r2SCAN run on Sr3GaTi2O9 [P-3m1] finished: average Bader volume per Sr atom = 15.5 Å³, average Bader volume per Ga atom = 6.6 Å³, average Bader volume per Ti atom = 6.6 Å³, average Bader volume per O atom = 12.5 Å³
r2SCAN+rVV10 run on F6InIr [C2/m, No. 12] finished: enthalpy of formation = -2.1 eV atom⁻¹
r2SCAN+U run on BaCr4La4O15Ti [Cmmm, No. 65] finished: effective electron mass in the c direction = 1.3 mₑ
r2SCAN+rVV10 run on C4H5ON2Br [P-1, No. 2] finished: mean atomic volume = 11 Å^3/atom; vs experiment: volume 11.53 Å³/atom (293 K, diffraction)
r2SCAN+U run on Cu2F9K3Mg [Pmmm, No. 47] finished: shortest Cu–F bond length = 1.94 Å, shortest Mg–F bond length = 1.94 Å, shortest K–F bond length = 2.80 Å
r2SCAN run on MnRh4Sn2 [R-3m] finished: enthalpy of formation = -0.4 eV atom⁻¹
r2SCAN run on O2Pr2Te [I4/mmm, No. 139] finished: bulk modulus B0 = 76 GPa
r2SCAN run on Ba4CaO15Zr5 [I-42m, No. 121] finished: D_calc = 5.88 g/cm³
r2SCAN run on Sc3Zn3O [Fd-3m] finished: mean net atomic charge of Sc from Bader analysis = 1.47 e, mean net atomic charge of Zn from Bader analysis = -0.87 e, mean net atomic charge of O from Bader analysis = -1.55 e
r2SCAN run on HfSc3Zr4 [Pmn2_1, No. 31] finished: shear modulus G = 43.1 GPa, Young's modulus of elasticity = 110 GPa, Poisson coefficient = 0.27, D_calc = 5.96 g/cm³, bulk modulus B = 80.2 GPa, Ranganathan–Ostoja-Starzewski anisotropy index = 0.03
r2SCAN+rVV10 run on C13H9N3O4Se [P-1] finished: me* (DOS) = 10 mₑ, effective DOS Nc (T = 300 K) = 8.4e+20 cm⁻³, CB1–CB2 separation = 0.02 eV, effective mass (holes) = 10 mₑ, hole DOS effective mass = 8.3 mₑ, NV (300 K) = 6e+20 cm⁻³
r2SCAN with spin–orbit coupling run on Ni15Sr2Zn2 [R-3m, No. 166] finished: magnetocrystalline anisotropy constant = 1.25 MJ/m³, anisotropy energy E_ani = 0.13 meV per magnetic atom, magnetocrystalline anisotropy field μ₀H_A = 9.4 T, magnetic hardness parameter κ = 3.73, theoretical limit of the magnetic energy product (BH)_max = 22 kJ/m³, spin magnetization = 0.34 T
r2SCAN run on Pd2Pt5Ti2 [C2/m, No. 12] finished: spectral position of the reflectivity minimum = 660 nm, reflectance at the dip minimum = 58 %
r2SCAN run on Ba6In2O [Fm-3m, No. 225] finished: shortest Ba–O bond length = 2.70 Å, shortest Ba–In bond length = 3.97 Å
r2SCAN+rVV10 run on K2AgCdBr5 [Cmc21] finished: Br 4p orbital occupancy per atom = 5.7, centroid of the occupied Br 4p PDOS (E_VBM = 0) = -1.73 eV
r2SCAN run on Ba8PtAu2 [C2/m] finished: N(EF) = 0.99 per eV per atom
r2SCAN run on AuLaMgZn [F-43m, No. 216] finished: CIELAB lightness = 83, a* value = 4, CIELAB yellow-blue coordinate b* = 18, CIE 1976 a,b chroma = 18
r2SCAN+rVV10 run on C18H15NO5 [Cc, No. 9] finished: C 2p orbital occupancy per atom = 2.7, centroid of the occupied C 2p PDOS (E_VBM = 0) = -5.46 eV, H 1s orbital occupancy per atom = 0.7, centroid of the occupied H 1s PDOS (E_VBM = 0) = -5.93 eV, O 2p orbital occupancy per atom = 4.4, centroid of the occupied O 2p PDOS (E_VBM = 0) = -5.19 eV
r2SCAN+rVV10 run on C9H12N4S [P-1, No. 2] finished: S 3p orbital occupancy per atom = 4.4, centroid of the occupied S 3p PDOS (E_VBM = 0) = -1.07 eV
r2SCAN shifted to the HSE06 gap run on Pb3(IO3)2Cl4 [C2/c] finished: refractive index at 589 nm at 12° to the c axis = 2.16, refractive index nb at 589 nm = 2.18, refractive index at 589 nm in a direction 40° from the a axis = 2.24
r2SCAN run on NaGdMgWO6 [P21] finished: single-crystal elastic constant C46 = -0.1 GPa
r2SCAN run on Co5Si3Zr [P6_3/m, No. 176] finished: enthalpy of formation = -0.5 eV atom⁻¹
r2SCAN+rVV10 run on C17H14ClCuN5O2 [P-1] finished: Cu 3d orbital occupancy per atom = 9.3, centroid of the occupied Cu 3d PDOS (E_VBM = 0) = -2.76 eV, C 2p orbital occupancy per atom = 2.6, centroid of the occupied C 2p PDOS (E_VBM = 0) = -5.54 eV, O 2p orbital occupancy per atom = 4.6, centroid of the occupied O 2p PDOS (E_VBM = 0) = -3.53 eV
r2SCAN run on Au6PtZn [I4/mmm, No. 139] finished: R at λ = 450 nm = 52 %, R at λ = 550 nm = 57 %, R at λ = 633 nm = 60 %, R at λ = 650 nm = 61 %
r2SCAN run on Cu2MnNa2Te4 [C2/m, No. 12] finished: Cu NQCC (absolute value) = 9.74 MHz, highest zero-field quadrupole resonance frequency of the Cu nuclei = 5.38 MHz, main component Vzz of the EFG tensor at Mn = 1.86 ×10²¹ V/m², electric field gradient asymmetry η at the manganese nucleus = 0.11, Mn NQCC (absolute value) = 14.9 MHz, highest zero-field quadrupole resonance frequency of the Mn nuclei = 4.45 MHz
r2SCAN run on Mg3N4SnSr [I4_1/a, No. 88] finished: me* = 0.24 mₑ
r2SCAN run on ordered Hf0.2Zr0.8Zn [P4/mmm, No. 123] finished: density of states at the Fermi level with spin-orbit coupling = 0.17 per eV per atom, SOC-corrected cohesive energy = 3.88 eV atom⁻¹
r2SCAN run on Ba2Pt4Sb3Sn [P-4m2, No. 115], 121Sb Mössbauer spectrum finished: average isomer shift relative to InSb = 0.82 mm/s
r2SCAN with spin–orbit coupling run on Co2ScZr [Fm-3m, No. 225] finished: Sc orbital magnetic moment (spin quantization axis along a) = -0.009 μB, Zr orbital magnetic moment (spin quantization axis along a) = -0.006 μB, Co orbital magnetic moment (spin quantization axis along a) = 0.042 μB
r2SCAN run on Al3MnSc2 [R-3m, No. 166] finished: single-crystal elastic constant C11 = 190 GPa, single-crystal elastic constant C12 = 39.1 GPa, single-crystal elastic constant C13 = 39.7 GPa, single-crystal elastic constant C33 = 195 GPa, single-crystal elastic constant C44 = 75.1 GPa, single-crystal elastic constant C14 = 0.9 GPa
r2SCAN+rVV10 run on CaTe6Y5 [C2/m, No. 12] finished: single-crystal elastic constant C11 = 102 GPa, single-crystal elastic constant C12 = 35.5 GPa, single-crystal elastic constant C13 = 53.1 GPa, single-crystal elastic constant C22 = 102 GPa, single-crystal elastic constant C23 = 55.3 GPa, single-crystal elastic constant C33 = 81.9 GPa
r2SCAN+rVV10 run on FrMnAs [P4/nmm] finished: net magnetic moment μ = 0.0 μB per atom